{"formula": "Tl5BiO4", "sg": "P2/m", "xc": "DFT-HSE06", "calculated bandgap energy [eV]": 0.32}
{"formula": "Cu3TeI", "sg": "P-3m1", "xc": "r²SCAN+rVV10", "calculated bandgap energy [eV]": 0.00}
{"formula": "AuSiAs", "sg": "Cc", "xc": "DFT-HSE06", "calculated bandgap energy [eV]": 0.68}
{"formula": "FeGaAs2", "sg": "I-42d", "xc": "DFT-r2SCAN", "calculated bandgap energy [eV]": 0.48}
{"formula": "HgMo3Te2Se4", "sg": "P-6m2", "xc": "r²SCAN+rVV10", "calculated bandgap energy [eV]": 0.69}
{"formula": "YCl3", "sg": "P63/m", "xc": "DFT-HSE06", "calculated bandgap energy [eV]": 5.37}
{"formula": "NaPb2BiO6", "sg": "R3", "xc": "DFT-HSE06", "calculated bandgap energy [eV]": 1.56}
{"formula": "ZnGa2TiN4", "sg": "Pmn21", "xc": "DD-r²SCANH with spin-orbit coupling", "calculated bandgap energy [eV]": 4.33}
{"formula": "CsBO2", "sg": "R-3c", "xc": "DFT-HSE06", "calculated bandgap energy [eV]": 5.63}
{"formula": "Li2Cu3Be", "sg": "P4/mmm", "xc": "DFT-r2SCAN", "calculated bandgap energy [eV]": 0.00}
{"formula": "MgO2", "sg": "P63/mmc", "xc": "DFT-HSE06", "calculated bandgap energy [eV]": 4.92, "experimental value": "MgO2 (Pa-3): optical gap = 4.41 eV (nanostructure, UV-Vis absorption)"}
{"formula": "Hf(CN2)2", "sg": "Pn-3m", "xc": "DFT-HSE06", "calculated bandgap energy [eV]": 4.12}
{"formula": "HgZn2(PO4)2", "sg": "P-1", "xc": "DFT-HSE06", "calculated bandgap energy [eV]": 4.72}
{"formula": "In3TaTe4", "sg": "I-43m", "xc": "DFT-HSE06", "calculated bandgap energy [eV]": 1.48}
{"formula": "Nd3Th2C4", "sg": "Immm", "xc": "DFT-r2SCAN", "remark": "4f levels left out", "calculated bandgap energy [eV]": 0.00}
{"formula": "YTeCl", "sg": "Pmmn", "xc": "DFT-HSE06", "calculated bandgap energy [eV]": 1.88}